## Mn3SeO6 (R3, No. 146)
DFT-PBEsol results
formation energy from the elements: -1.30 eV atom⁻¹

## Ge2SiC (P-6m2, No. 187)
rev-vdW-DF2 results
unit-cell edge length a: 3.690 Å
unit cell dimension c: 6.877 Å
density: 3.795 g/cm3
average nearest-neighbour interatomic distance: 2.131 Å
shortest Ge–X distance (X in the first shell): 2.131 Å
maximum first-shell Ge–neighbour separation r_max: 2.131 Å

## HfWN2 (P-6, No. 174), +1.6% (0001) biaxial strain
SevenNet-l3i5 (machine-learned potential) results
strain energy per atom: 5.605 meV atom⁻¹
average in-plane stress (tensile positive): 4.309 GPa

## SnHgSeTe, 2D form, +0.75% in-plane biaxial strain
DFT-PBEsol results
strain energy per atom: 0.222 meV atom⁻¹
mean in-plane 2D stress (positive = tensile): 0.301 N/m

## MoSeS (P-6m2)
PBE+D3(BJ) results
density: 6.195 g/cm3
average nearest-neighbour interatomic distance: 2.454 Å
unit-cell edge length a: 3.211 Å
unit cell dimension c: 24.85 Å
mean distance between the molybdenum site and the 6 closest atoms: 2.464 Å

## NbMoSe4, 2D form
DFT (r2SCAN) results
work function φ: 5.65 eV

## MgZn4S5 (R3m, No. 160), +3% (0001) biaxial strain
DFT-PBE results
calculated minimum direct band gap: 1.879 eV

## Bi2RuFeO6 (C2/m)
AM05 results
atomic volume: 12.1 Å³ per atom

## 1T-tantalum diselenide, -0.75% (0001) biaxial strain
DFT (LDA) results
atomic volume: 20.3 Å³ per atom
experiment: unstrained TaSe2 (P63/mmc): volume = 21.75 Å³/atom (diffraction)

## WNb2C3 (P-3m1, No. 164), +2% (0001) biaxial strain
DFT-PBE results
atomic volume: 11.3 Å³ per atom

## AlInN2 (Cm, No. 8), -0.75% (001) biaxial strain
vdW-DF2 results
average electron effective mass: 0.19 mₑ

## nickel diselenide (NiSe2) (Pa-3, No. 205), +3% (111) biaxial strain
DFT (LDA) results
density of states within about 0.4 eV of the Fermi energy: 0.633 states/eV per atom

## GaAlBP3 (C2221), +4.5% shear strain between [010] and [001]
revTPSS results
hole effective mass (harmonic mean over directions): 0.350 mₑ

## TiWAl2 (Pmmm, No. 47)
DFT-PBE results
density of states within about 0.2 eV of the Fermi energy: 0.510 states/eV per atom
average band velocity magnitude at EF: 4.182 10⁵ m/s

## Ta3V3Mn4Ge6 (P-62m, No. 189)
DFT-PBE results
magnetic moment per atom: 0.57 μB/atom

## Zn2C (Fm-3m, No. 225)
DFT (LDA) results
νH: 0.266
longitudinal acoustic velocity (polycrystalline average): 6.274 km s⁻¹
speed of sound (shear waves, polycrystal): 3.544 km s⁻¹
θD from elastic constants: 528.7 K

## Co6PtNi (P-6m2, No. 187), -1.6% uniaxial deformation along [0001]
DFT-PBEsol results
magnetic moment per atom: 1.36 μB/atom

## CrTaN2 (P4/mmm, No. 123)
DFT-PBEsol results
density: 11.20 g/cm3
average nearest-neighbour interatomic distance: 2.109 Å
unit-cell edge length a: 3.029 Å
unit cell dimension c: 4.219 Å
mean distance between the tantalum site and the 6 closest atoms: 2.131 Å

## PbSi5 (P3m1, No. 156)
DFT-PBEsol results
remark: without LO-TO splitting
highest phonon wavenumber at q = 0 (without LO–TO splitting): 469 1/cm

## Zr2Ti2VN5 (R-3m, No. 166)
SevenNet-0 (machine-learned potential) results
remark: without LO-TO splitting
highest phonon wavenumber at q = 0 (without LO–TO splitting): 535 1/cm

## SnZrTe3 (R3m)
DFT (r2SCAN) results
density of states within about 0.2 eV of the Fermi energy: 0.170 states/eV per atom

## SiGe5N8 (Cc, No. 9)
DFT-PBEsol results
atomic volume: 12.1 Å³ per atom

## InGaS3 (C2/m, No. 12)
revTPSS results
calculated minimum direct band gap: 0.546 eV
experiment: InGaS3 (P61): band gap = 2.73 eV (imaging spectroscopic ellipsometry)

## HgSO4 (Pmn21)
DFT-PBE results
average electron effective mass: 0.37 mₑ